DFT results

DFT-LDA gives LiSn2 (space group P4/mmm) (compare: mixture) a volume V calculated within the local density approximation (LDA) of 21.65 Å³/atom and a LDA-calculated formation enthalpy ΔHf at 0 K of -0.261 eV per atom. DFT-LDA predicts that kotulskite (palladium monotelluride) (compare: mixture) has a volume V calculated within the local density approximation (LDA) of 20.53 Å³/atom and a LDA-calculated formation enthalpy ΔHf at 0 K of -0.379 eV per atom. In the lab, it shows a volume of 21.17 Å³/atom (diffraction) and a formation enthalpy of -9 kcal/mol (298 K). DFT-LDA predicts that Li4MoO5 (space group P-1, no. 2) (compare: structure) has a volume V calculated within the local density approximation (LDA) of 8.31 Å³/atom and a LDA-calculated formation enthalpy ΔHf at 0 K of -2.415 eV per atom. Experimentally, it has a volume of 8.91 Å³/atom (diffraction). DFT-LDA predicts that SrAg4As2 (space group R-3m, no. 166) (compare: mixture) has a volume V calculated within the local density approximation (LDA) of 19.33 Å³/atom and a LDA-calculated formation enthalpy ΔHf at 0 K of -0.333 eV per atom. DFT-LDA gives NaZnP (space group P4/nmm, no. 129) (compare: structure) a volume V calculated within the local density approximation (LDA) of 17.55 Å³/atom and a LDA-calculated formation enthalpy ΔHf at 0 K of -0.428 eV per atom. DFT-LDA gives Li5Mg3Pd5Ge5 (space group R3m, no. 160) (compare: mixture) a volume V calculated within the local density approximation (LDA) of 14.80 Å³/atom and a LDA-calculated formation enthalpy ΔHf at 0 K of -0.567 eV per atom. DFT-LDA predicts that CsCl-type AgBr (space group Pm-3m) (compare: structure) has a volume V calculated within the local density approximation (LDA) of 20.31 Å³/atom and a LDA-calculated formation enthalpy ΔHf at 0 K of -0.043 eV per atom. Measurements on AgBr (Fm-3m) find a volume of 24.04 Å³/atom (diffraction). Measurements on AgBr (cubic, Fm-3m) find a formation enthalpy of -99.5 kJ/mol (293 K). DFT-LDA gives Ho2CrO6 (space group C2/c) (compare: mixture) (remark: 4f levels left out) a volume V calculated within the local density approximation (LDA) of 11.39 Å³/atom and a LDA-calculated formation enthalpy ΔHf at 0 K of -3.150 eV per atom.